Computed values

- C22H32N2O5 (P1): r2SCAN+rVV10 ∂Eg/∂p -179 meV/GPa, calculated V(dE_g/dV) 1.67 eV, calculated derivative of the smallest direct gap with respect to ln V 0.87 eV, modulus of hydrostatic compression 9.3 GPa
- Be2CdSe3 (Fdd2): DFT-r2SCAN ∂Eg/∂p 61.0 meV/GPa, calculated V(dE_g/dV) -4.11 eV, calculated derivative of the smallest direct gap with respect to ln V -4.11 eV, modulus of hydrostatic compression 67.3 GPa
- Ba3Y4O9 (R32): DFT-r2SCAN ∂Eg/∂p 26.7 meV/GPa, calculated V(dE_g/dV) -2.94 eV, calculated derivative of the smallest direct gap with respect to ln V -2.94 eV, modulus of hydrostatic compression 110 GPa
- SnTiF6 (C2/m): DFT-r2SCAN ∂Eg/∂p -173 meV/GPa, calculated V(dE_g/dV) 1.33 eV, calculated derivative of the smallest direct gap with respect to ln V 0.99 eV, modulus of hydrostatic compression 7.7 GPa
- PbS (I4/mmm): r2SCAN+rVV10 ∂Eg/∂p -152 meV/GPa, calculated V(dE_g/dV) 3.82 eV, modulus of hydrostatic compression 25.1 GPa; vs experiment: PbS (Fm-3m): pressure slope of the gap = -91 meV/GPa (295 K, direct gap, optical absorption edge); PbS (cubic, Fm-3m): bulk modulus = 62 GPa (polycrystal, 293 K)
- CaSiF6 (Fm-3m): DFT-r2SCAN ∂Eg/∂p 60.5 meV/GPa, calculated V(dE_g/dV) -4.24 eV, calculated derivative of the smallest direct gap with respect to ln V -4.24 eV, modulus of hydrostatic compression 70.1 GPa
- ordered Ba0.5Sr0.5CO3 (C2/c): DFT-r2SCAN ∂Eg/∂p 78.6 meV/GPa, calculated V(dE_g/dV) -4.70 eV, modulus of hydrostatic compression 59.8 GPa
- CoCuSiS4 (Imma): DFT-r2SCAN ∂Eg/∂p 3.7 meV/GPa, calculated V(dE_g/dV) -0.43 eV, calculated derivative of the smallest direct gap with respect to ln V -1.01 eV, modulus of hydrostatic compression 116 GPa
- PdAgSbO4 (Imma): DFT-r2SCAN ∂Eg/∂p -0.6 meV/GPa, calculated V(dE_g/dV) 0.07 eV, calculated derivative of the smallest direct gap with respect to ln V 0.07 eV, modulus of hydrostatic compression 116 GPa
- Zn3Fe3As4O16 (P21/c): r2SCAN+U ∂Eg/∂p -15.9 meV/GPa, calculated V(dE_g/dV) 0.96 eV, calculated derivative of the smallest direct gap with respect to ln V 0.75 eV, volume dependence of the magnetic moment, ∂ln m/∂ln V 0.05, modulus of hydrostatic compression 60.6 GPa
- Sr10MgRu4O20 (I4/m): DFT-r2SCAN ∂Eg/∂p 2.6 meV/GPa, calculated V(dE_g/dV) -0.34 eV, volume dependence of the magnetic moment, ∂ln m/∂ln V 0.48, modulus of hydrostatic compression 133 GPa
- Ba3AlSe4Cl (Pnma): r2SCAN+rVV10 ∂Eg/∂p 1.9 meV/GPa, calculated V(dE_g/dV) -0.07 eV, calculated derivative of the smallest direct gap with respect to ln V -0.26 eV, modulus of hydrostatic compression 39.1 GPa
- CsPCl6 (R-3m): r2SCAN+rVV10 ∂Eg/∂p -89.9 meV/GPa, calculated V(dE_g/dV) 1.38 eV, calculated derivative of the smallest direct gap with respect to ln V 2.33 eV, modulus of hydrostatic compression 15.3 GPa
- K2MgC2O6 (R-3m): DFT-r2SCAN ∂Eg/∂p -3.3 meV/GPa, calculated V(dE_g/dV) 0.18 eV, calculated derivative of the smallest direct gap with respect to ln V 0.18 eV, modulus of hydrostatic compression 55.1 GPa; vs experiment: bulk modulus = 57 GPa (single crystal, synchrotron single-crystal XRD in a diamond-anvil cell)
- orthorhombic PbCsBr3: r2SCAN+rVV10 ∂Eg/∂p -5.0 meV/GPa, calculated V(dE_g/dV) 0.09 eV, calculated derivative of the smallest direct gap with respect to ln V 0.38 eV, modulus of hydrostatic compression 18.7 GPa; vs experiment: bulk modulus = 15.5 GPa
- C16H20FeN14S2 (P-1): r2SCAN+rVV10 ∂Eg/∂p -6.8 meV/GPa, calculated V(dE_g/dV) 0.12 eV, calculated derivative of the smallest direct gap with respect to ln V 0.09 eV, modulus of hydrostatic compression 17.6 GPa